Calculated properties

formula & space group & system & method & cell volume per atom [Å³ per atom] & expt. \\
\hline
AlN & F-43m & - & BEEF-vdW & 10.7 & AlN (P63mc): volume = 10.43 Å³/atom (diffraction) \\
Sn2Ge7Si3 & P3m1 & - & PBEsol & 23.9 & - \\
Ga3TeSe2 & Cm & -0.5% biaxial strain in the (001) plane & rVV10 & 27.5 & - \\
ScGa2AlN4 & I-4 & - & LDA & 11.6 & - \\
Zr$_2$NbIr & Ama2, no. 40 & - & LDA & 17.8 & - \\
zinc indium selenide & P$\bar{4}$2m, no. 111 & -2% biaxial strain in the (001) plane & optB88-vdW+U & 27.1 & unstrained ZnIn2Se4 (I-4): volume = 26.60 Å³/atom (diffraction) \\
TiVW$_2$ & P4/mmm, no. 123 & - & SevenNet-l3i5 (machine-learned potential) & 15.5 & - \\
PtS2 & C2/m & - & r2SCAN+D3(BJ) & 19.1 & PtS2 (P-3m1): volume = 18.26 Å³/atom (diffraction) \\
Pb$_3$CdSe$_3$Te & R3m, no. 160 & - & GFN1-xTB (tight binding) & 26.7 & - \\
YGe$_2$NbO$_8$ & I$\bar{4}$, no. 82 & - & PET-MAD-S 1.6+D3(BJ) (machine-learned potential) & 10.5 & - \\
MgSn$_2$As$_2$ & C2/m, no. 12 & - & r2SCAN & 24.1 & - \\
MgYPtGe$_2$ & I$\bar{4}$m2, no. 119 & - & HSE06 & 18.6 & - \\
BiSbV$_2$O$_8$ & P2, no. 3 & +1.5% biaxial strain in the (100) plane & BEEF-vdW & 18.3 & - \\
L-Mg$_2$NF & - & -2% biaxial strain in the (110) plane & PET-OMat-S (machine-learned potential) & 10.9 & unstrained Mg2NF (I41/amd): volume = 11.00 Å³/atom (diffraction) \\
ZnZrRh & P4/nmm, no. 129 & - & MACE-MPA-0 (machine-learned potential) & 16.7 & - \\
Ti$_2$Ge & I4/mmm, no. 139 & - & r2SCAN+SOC & 16.2 & - \\